Simulation summary

ZrTa$_{2}$C$_{3}$ (C2/m), +2.25% (001) biaxial strain by MACE-MPA-0 (machine-learned potential) => energy relative to the unstrained cell 23.71 meV/atom, mean in-plane stress, positive in tension 13.92 GPa
MoSeS (C2/m), +2% biaxial strain in the (100) plane by PBE+D3(BJ) => volume 19.2 Å³/atom
WHfCSi (R3m) by r²SCAN => density 11.74 g/cm³, mean distance to the nearest neighbour 2.290 Å, lattice constant a 3.243 Å, lattice constant c 18.75 Å, mean distance from the Hf site to its 3 nearest neighbours 2.245 Å
Ba$_{2}$ZrTiO$_{6}$ (Fm$\bar{3}$m) by LDA+U+SOC => volume 13.2 Å³/atom
HfZrGe$_{2}$O$_{8}$ (I$\bar{4}$m2) by SevenNet-0+D3(BJ) (machine-learned potential) => bulk modulus 199 GPa
InS (Fm-3m) by GGA-PBE => volume 23.1 Å³/atom; vs expt.: InS (Pnnm): volume = 23.29 Å³/atom (diffraction)
LaFeNi$_{4}$ (P$\bar{6}$m2), +2.25% biaxial (0001) strain at constant perpendicular cell length by MACE-MPA-0 (machine-learned potential) => energy relative to the unstrained cell 11.29 meV/atom, mean in-plane stress, positive in tension 5.126 GPa
ZrSiO4 (P2) by GGA-PBE => formation energy -3.02 eV/atom; vs expt.: ZrSiO4 (zircon, I41/amd): formation enthalpy = -2033.4 kJ/mol, or -3.5125 eV/atom
α-quartz SiO2 (P3121), at 5 GPa by non-SCC DFTB (tight binding) => volume 10.8 Å³/atom; vs expt.: SiO2 (P3221) at ambient pressure: volume = 12.57 Å³/atom (diffraction)
Ni4SiGe3 (Pm) by WC => density of states within about 0.2 eV of the Fermi level 0.283 states/eV per atom
InGaN2 (Pmc21), -1.5% uniaxial strain along [010] by GGA-PBEsol => energy relative to the unstrained cell 2.021 meV/atom, uniaxial stress, positive in tension -3.136 GPa
LaNiSnH$_{2}$ (P6$_{3}$/mmc), uniaxially strained by +1.5% along [0001] by r²SCAN => theoretical band gap 0.00 eV
Na$_{2}$Bi$_{2}$Fe$_{2}$O$_{7}$ (P$\bar{3}$m1) by PBE+U => volume 19.0 Å³/atom
SrZrO2I2 (P4mm) by SevenNet-0+D3(BJ) (machine-learned potential) => bulk modulus 38 GPa
TiMo$_{2}$SnS$_{8}$ (C2/m), uniaxially strained by +1.5% along [100] by r²SCAN => density of states within about 0.4 eV of the Fermi level 0.459 states/eV per atom
MgCl2 (Pnnm) by LDA => bulk modulus 47 GPa